Computed values

With PBE, we obtain for the (111) surface of L12 FePd3 (space group Pm-3m) (4.5 Å film) a work function of 5.0 eV.
With PBEsol, we obtain for yttrium scandate (YScO₃) (space group R3c) a volume of 13 Å³ per atom.
Calculations on the (110) surface of WGeSi (space group I4mm) (9.2 Å film) with PET-MAD-S 1.6 (machine-learned potential) yield a surface energy of 1.8 J/m².
Calculations on V(Pd)[0] in L12 Pd₃Au (periodic cell with 32 atoms) with PBE (remark: doubtful) yield a density of states within about 0.4 eV of the Fermi level of 1.193 states/eV per atom.
Calculations on Nb substituting for Ta in TiTaC2 (space group P4/mmm) (1 in 8) with PBE (remark: doubtful) yield a density of states within about 0.4 eV of the Fermi level of 0.278 states/eV per atom.
With MACE-MPA-0 (machine-learned potential), we obtain for C14 HfAl2 (space group P63/mmc) a formation energy of -0.4 eV per atom.
With r²SCAN, we obtain for V(Sn)[0] (site 3 of 3) in HfSn₃O₈ (space group Pmmm) (periodic cell with 24 atoms) a net spin moment of the cell of 4 μB and a largest spin moment on one atom of 0.512 μB.
Calculations on the (010) surface of BaGa2As2 (space group P21/c) (5.1 Å film) with PBE yield a calculated band gap of 0.7 eV.
Calculations on ZrSn₃S₈ (space group P2/m) with PBE+D3(BJ) yield a hole mass (harmonic mean over directions) of 0.474 m_e.
With PBE, we obtain for the (11-20) surface of HfSi (space group P63/mmc) (9.3 Å film) a work function of 4.4 eV.
In experiments on Ba2Si (Pnma), the formation enthalpy is -107 kJ/mol, or -0.371 eV/atom (powder, Knudsen effusion vapour pressures). With r²SCAN, we obtain for dibarium silicide (Ba₂Si) (space group Fm3̄m) a formation energy of -0.4 eV per atom.
Calculations on the (0 1 0) surface plane of marcasite-type osmium diphosphide (space group Pnnm) (film thickness 11.8 Å) with PET-OMAD-S (machine-learned potential) yield a surface energy of 2.0 J/m².
Calculations on MoSeTe (space group R3m) with MACE-MPA-0+D3(BJ) (machine-learned potential) yield a bulk modulus of 53 GPa.
In experiments on SnS2 (P-3m1), the ionisation energy is 6.44 eV (single crystal, 300 K, slight surface contamination, possible band bending, XPS). With PBEsol, we obtain for the (1 1 0) surface plane of tin disulfide (SnS₂) (space group I4̄2d) (film thickness 13.6 Å) an ionization potential of 6.5 eV.
With LDA, we obtain for Hᵢ[0] in lithium bromide (LiBr) (space group I4/mmm) (32-atom supercell at +2% equibiaxial strain parallel to (001), Br-rich growth conditions) (remark: doubtful: it includes the strain energy of another functional's geometry) a formation energy of 2.3 eV.
Calculations on In₆GaSb₇ (space group R3m) with LDA (remark: doubtful) yield a density of states within about 0.4 eV of the Fermi level of 0.060 states/eV per atom.
With PBE+D3, we obtain for the (1 0 0) surface plane of lithium metagermanate (Li₂GeO₃) (space group Cmc2₁) (film thickness 14.4 Å) (remark: doubtful: it includes the strain energy of another functional's geometry) a surface energy of 0.9 J/m².
With PET-OMat-S (machine-learned potential), we obtain for Co₈Si₂VGe (space group Pm) a bulk modulus of 208 GPa.
Calculations on an ultrathin sheet of Bi₂Sb₄Se₆Te₃ (space group C2/m) (layer number N = 1) with r²SCAN+D3(BJ) yield a mean distance to the nearest neighbour of 2.862 Å, a height between the outermost atoms of 7.276 Å, a lattice constant a of 4.131 Å and a lattice constant b of 21.51 Å.
With r²SCAN, we obtain for a neutral Zr-on-Al antisite (site 1 of 3) in D023 ZrAl3 (space group I4/mmm) (40-atom cell) a density of states within about 0.4 eV of the Fermi level of 0.341 states/eV per atom.
Calculations on Sn substituting for In in InSb (space group I-4m2) (under +1% of biaxial strain in the (001) plane, 12.5% Sn) with PBEsol yield a lattice constant a of 4.658 Å, a lattice constant c of 6.527 Å, a mean distance from the doped site to its 4 nearest neighbours of 2.890 Å and a change in volume per atom of 1.221 %.
Calculations on V(Ge)[0] (site 2 of 2) in PbGeC₂ (space group P3m1) (32-atom cell, chemical potentials of the pure elements) with r²SCAN (remark: doubtful: it includes the strain energy of another functional's geometry) yield a formation energy of 5.9 eV.
Calculations on a (010) thin film of Sc₂Pt₃Si₂ (approximately 9 Å thick, with Lu on the outermost Sc sites) with PBEsol yield a density of states within about 0.2 eV of the Fermi level of 0.469 states/eV per atom.
With PBEsol, we obtain for V(Ge)[0] in GeSi₂C₂Sn (space group Cm) (periodic cell with 36 atoms) a density of states within about 0.4 eV of the Fermi level of 0.123 states/eV per atom.